DFT results

tetragonal ordered GeTe0.5Se0.5 in P4/mmm, no. 123; r2SCAN+rVV10; volume 24.1 Å³ per atom
orthorhombic LaCoH5 in Immm, no. 71, at 6 GPa; PBEsol; volume 8.0 Å³ per atom
TaWMo2C4 in P3m1, at 3 GPa; PBEsol; volume 10.4 Å³ per atom
cubic PuNi3 in Pm-3m, no. 221; SevenNet-l3i5 (machine-learned potential); volume 14.5 Å³ per atom [experiment: PuNi3 (R-3m): volume 14.64 Å³/atom (diffraction)]
cubic perovskite BaNbO3 in Pm-3m, at 6 GPa; SCAN; volume 13.6 Å³ per atom [experiment: BaNbO3 (Pm-3m) at ambient pressure: volume 13.18 Å³/atom (diffraction)]
orthorhombic Al4NAs3 in Amm2, no. 38, at 6 GPa; r²SCAN; volume 18.0 Å³ per atom
tetragonal CBrN in I4mm, no. 107, at 2 GPa; rev-vdW-DF2; volume 21.4 Å³ per atom
Sc4Sb3Se in Cmmm, +1% biaxial strain in the (001) plane; r²SCAN; volume 24.6 Å³ per atom
orthorhombic Ir6NiRu in Cmmm, no. 65, +1.2% biaxial strain in the (001) plane; MACE-MPA-0 (machine-learned potential); volume 14.3 Å³ per atom
LiAlO2 in P63/mmc; MS2; volume 9.9 Å³ per atom [experiment: LiAlO2 (P41212): volume 10.52 Å³/atom (diffraction)]
C2H5O3Re in P21/c; HSE06+D3; volume 11.3 Å³ per atom [experiment: volume 11.16 Å³/atom (150 K, diffraction)]
rhombohedral magnesium sulphide (MgS) in R3m, no. 160; HISS; volume 22.5 Å³ per atom [experiment: MgS (Fm-3m): volume 17.61 Å³/atom (diffraction)]
Na2TaBr6 in Fm-3m; SevenNet-l3i5 (machine-learned potential); volume 31.7 Å³ per atom
orthorhombic GaSCl in Amm2, no. 38; rev-vdW-DF2; volume 26.0 Å³ per atom
tetragonal Fe4IrCd5 in P4/mmm, no. 123; SevenNet-l3i5 (machine-learned potential); volume 16.3 Å³ per atom
trigonal Pd3TeSSe4 in P3m1, no. 156; rev-vdW-DF2; volume 20.2 Å³ per atom